Crystal & Space group & Case & Functional & Volume [Å³ per atom] & measured \\
\hline
Ca$_2$Pb$_3$O$_8$ & No. 12 & at 15 GPa & r²SCAN & 13.6 & - \\
ZnPd2In & Fm-3m & - & HSE & 15.9 & - \\
AuAsTe4 & C2/m & -1.5% uniaxial strain along [100] & GGA-PBEsol & 26.0 & - \\
ε-ZrH$_2$ & No. 139 & - & r²SCAN & 9.1 & volume = 9.25 Å³/atom (diffraction) \\
Ti2Cr2CN & Imma & - & r²SCAN & 10.6 & - \\
ordered In$_{0.25}$Ga$_{0.5}$Al$_{0.25}$As & No. 38 & - & PET-OMat-S (machine-learned potential) & 25.2 & - \\
Ta$_5$Ti$_3$C$_4$ & No. 8 & - & GAM & 13.3 & - \\
BaSi$_2$ & No. 212 & - & MACE-MPA-0 (machine-learned potential) & 25.3 & BaSi2 (P-3m1): volume = 25.20 Å³/atom (diffraction) \\
MgBePH & No. 156 & - & r²SCAN & 12.1 & - \\
CsRb2CeCl6 & #146 & - & MACE-MPA-0 (machine-learned potential) & 41.2 & - \\
Cs2TeBr3Cl3 & Cm & - & HSE & 37.1 & - \\
rocksalt HfC & No. 225 & - & MS2 & 12.4 & - \\